{"compound": "Hf2MgS4", "space_group": "P2/m", "method": "r²SCAN", "average volume per atom [Å³ per atom]": 19.6}
{"compound": "BaGeMg", "space_group": "P4/nmm", "method": "r2SCAN+rVV10", "average volume per atom [Å³ per atom]": 28.3, "lab value": "volume = 28.42 Å³/atom (diffraction)"}
{"compound": "CsTaTe3", "space_group": "P63/mmc", "method": "r2SCAN+rVV10", "average volume per atom [Å³ per atom]": 35.6}
{"compound": "Cu8KSe8", "space_group": "Cmmm", "method": "r2SCAN+rVV10", "average volume per atom [Å³ per atom]": 20.9}
{"compound": "GeMoPt", "space_group": "Pnma", "method": "r²SCAN", "average volume per atom [Å³ per atom]": 15.2}
{"compound": "Br6ScY", "space_group": "R3", "method": "r2SCAN+D4", "average volume per atom [Å³ per atom]": 32.9}
{"compound": "GaLi3Pd", "space_group": "R3m", "method": "GGA-PBEsol", "average volume per atom [Å³ per atom]": 14.3}
{"compound": "Br2CLu2", "space_group": "P-3m1", "method": "HSE06+D3", "average volume per atom [Å³ per atom]": 21.5}
{"compound": "full-Heusler BiPd2Y", "method": "r2SCAN+rVV10", "average volume per atom [Å³ per atom]": 20.2}
{"compound": "AuSb6Sn3", "space_group": "R-3m", "method": "GGA-PBEsol", "average volume per atom [Å³ per atom]": 27.1}
{"compound": "HI2Sc", "space_group": "R3m", "method": "r2SCAN+D4", "average volume per atom [Å³ per atom]": 24.0}
{"compound": "cotunnite-type Cl2Sr", "method": "r2SCAN+rVV10", "average volume per atom [Å³ per atom]": 25.3, "lab value": "Cl2Sr (Fm-3m): volume = 28.23 Å³/atom (diffraction)"}
{"compound": "C2CsPdRb", "space_group": "P-3m1", "method": "r2SCAN+rVV10", "average volume per atom [Å³ per atom]": 27.4}
{"compound": "Al2GeI2", "space_group": "I-4m2", "method": "r2SCAN+rVV10", "average volume per atom [Å³ per atom]": 31.6}
{"compound": "CdLi2SnTe4", "space_group": "I-4", "method": "r2SCAN+rVV10", "average volume per atom [Å³ per atom]": 32.6}
{"compound": "Cd2K", "space_group": "Imma", "method": "r²SCAN", "average volume per atom [Å³ per atom]": 31.2}
{"compound": "InPPd5", "space_group": "P4/mmm", "method": "GGA-PBEsol", "average volume per atom [Å³ per atom]": 15.2}
{"compound": "Ca4Rh6TlP6", "space_group": "Im-3m", "method": "r²SCAN", "average volume per atom [Å³ per atom]": 17.5}
{"compound": "B2 GaRh", "space_group": "Pm-3m", "method": "r²SCAN", "average volume per atom [Å³ per atom]": 13.5, "lab value": "volume = 13.55 Å³/atom (diffraction)"}
{"compound": "LaPt2Sn2", "space_group": "P4/nmm", "method": "r²SCAN", "average volume per atom [Å³ per atom]": 22.8}
{"compound": "KN3Si2", "space_group": "C2/c", "method": "HSE", "average volume per atom [Å³ per atom]": 12.2}
{"compound": "scheelite-type HfSiO4", "space_group": "I41/a", "method": "r²SCAN", "average volume per atom [Å³ per atom]": 9.7, "lab value": "HfSiO4 (I41/amd): volume = 10.73 Å³/atom (diffraction)"}
{"compound": "LaN2Sr2", "space_group": "P-3m1", "method": "r²SCAN", "average volume per atom [Å³ per atom]": 25.1}
{"compound": "CaN2", "space_group": "C2/c", "method": "r²SCAN", "average volume per atom [Å³ per atom]": 12.8}